Computed values

Ru3Sr2BaO9 in P4/mmm; PBE; atomic volume 12.7 Å^3/atom
Ga2Sc2SbN5 in I-4m2; SevenNet-l3i5 (machine-learned potential) (remark: without LO-TO splitting); highest-frequency Γ mode without LO–TO splitting 578 1/cm
zinc fluoride (ZnF2) in Pbcn; r2SCAN; energy relative to the rutile phase 2.35 meV per atom
PbCuNi2 in P3m1; PBEsol (remark: doubtful: it includes the strain energy of another functional's geometry); enthalpy of formation 0.18 eV atom⁻¹
FeMnCr4B4 in P4/m, +1.5% uniaxial deformation along [001]; WC; net spin moment 0.32 Bohr magnetons per atom
Ta2GeTe in Imm2, +3% biaxial strain in the (010) plane; PBEsol; atomic volume 19.6 Å^3/atom
NbMo3Se8 in Pmm2; PBE+D3(BJ); enthalpy of formation -0.72 eV atom⁻¹
Pd7Ti4Ge6 in Im-3m; PBE; electronic density of states near the Fermi level (within about 0.4 eV) 0.853 states/eV per atom
Hf3ZrCN3 in R3m, -0.5% uniaxial strain along [0001]; PBE; ⟨ε_⊥⟩ 0.131 %
AuPd in R-3m, biaxially strained by +2.25% in the (0001) plane; revPBE; atomic volume 17.4 Å^3/atom
Ta2TiHfN4 in P2/m; SevenNet-l3i5 (machine-learned potential); bulk modulus B 292 GPa
Zr3Sr2BaO9 in P-3m1; HSE06; calculated smallest direct gap 5.039 eV
In3Sc2YN6 in C2/m, -0.8% uniaxial deformation along [010]; PBEsol; a 10.39 Å; lattice parameter b 4.596 Å; unit cell dimension c 6.564 Å; density 6.795 g/cm³; mean nearest-neighbor separation 2.255 Å; shortest Y–neighbor distance in the first coordination shell 2.298 Å
Mg2PbSeTe2 in Imm2; HSE06@PBE; calculated bandgap energy 1.82 eV
GeSb2Se4, two-dimensional structure; PBE+D2 (remark: doubtful); CBM depth below vacuum 5.52 eV
Sn2InNi in P-6m2; r2SCAN; enthalpy of formation -0.03 eV atom⁻¹
ZnCd2Se3 in I-4m2; PBE; VRH shear modulus G 17.82 GPa; Young's modulus (Voigt–Reuss–Hill average) 47.62 GPa; elastic constant C11 77.31 GPa; elastic constant C12 26.14 GPa; elastic constant C13 41.33 GPa
Mn3Ge in Pm-3n; PBEsol; density 8.827 g/cm³; mean nearest-neighbor separation 2.301 Å; a 4.470 Å; mean distance between the manganese site and the 14 closest atoms 2.598 Å
CrSbO4 in Cmcm; PBE (remark: not the ground state); net spin moment 0.50 Bohr magnetons per atom
Al5GaP3As3 in P3m1; rev-vdW-DF2; electron band mass 0.37 mₑ
CuSrO2 in Cmcm, biaxially strained by -0.5% in the (001) plane; PBE (remark: doubtful); out-of-plane strain normal to (001) 0.240 %
Sn2PtSe6 in P-3m1, at 6 GPa; PBE+D3(BJ); calculated bandgap energy 0.00 eV
2H-tungsten disulfide; LDA; calculated smallest direct gap 1.882 eV [measured: smallest direct gap 1.97 eV (spectroscopic ellipsometry)]
BaSbCl in Cc; PBE (remark: without LO-TO splitting); highest-frequency Γ mode without LO–TO splitting 116 1/cm
Al2CoTa in Fmmm; PBEsol; a 5.344 Å; lattice parameter b 5.368 Å; unit cell dimension c 8.005 Å; density 8.499 g/cm³; mean nearest-neighbor separation 2.672 Å; shortest Al–neighbor distance in the first coordination shell 2.672 Å
CrV3O8 in C2/m, (100) plane strained biaxially by +3%, remaining dimensions unchanged; PBE (remark: doubtful); ΔE vs. the undeformed cell 25.32 meV per atom
tetragonal zirconia, (001) plane strained biaxially by -3.6%, remaining dimensions unchanged; r2SCAN; calculated bandgap energy 4.89 eV [measured: unstrained ZrO2 (tetragonal, P42/nmc): band gap 5.8 eV]
germanium selenide (GeSe), two-dimensional structure; rev-vdW-DF2; ionization potential (IP) 4.48 eV
TiSiCSn in R3m; PBE; net spin moment 0.07 Bohr magnetons per atom
NbZr3O8 in R-3m; PBEsol; atomic volume 10.7 Å^3/atom
Pb4ZrGe5 in I-4; LDA; calculated smallest direct gap 0.191 eV
Ge4S2SeTe in Pm, biaxially strained by +1% in the (001) plane; rev-vdW-DF2; atomic volume 23.9 Å^3/atom